Compound  Space group  measured  Method  Remark  Result
zinc-blende lithium chloride  -  LiCl (Fm-3m): highest zone-centre phonon 201 cm⁻¹ (film, far-infrared transmission)  r²SCAN+rVV10  without LO-TO splitting  highest Γ-point phonon frequency 338 cm^-1
KLiCd2As2  P-3m1  -  r2SCAN  -  V/N 24 Å3/atom